First-principles data

hafnium zirconium iridium boride HfZrIr6B (No. 216) by PBEsol => volume 14 Å3/atom
Ni2PdCuSn4 (P-3m1) by r2SCAN => volume 18 Å3/atom
Ni2SSe (P-4m2) by r2SCAN => volume 17 Å3/atom
Sn2Zn5S7 (R3m) by PET-OMAD-S (machine-learned potential) => volume 22 Å3/atom
C8H10N2 (P21/c), at 6 GPa by HSE06+D3(BJ) => volume 7 Å3/atom; vs experimental value: C8H10N2 (P21/c) at ambient pressure: volume = 9.35 Å³/atom (295 K, diffraction)
Rh3AgCu2Al2 (Pmmm) by r2SCAN+SOC => volume 13 Å3/atom
Ta6WMo intermetallic (No. 139), -0.5% equibiaxial strain in (110) by EAM (force field) => volume 17 Å3/atom
Nb2Fe3Co intermetallic (No. 194), pressure: 4 GPa by MACE-MPA-0 (machine-learned potential) => volume 13 Å3/atom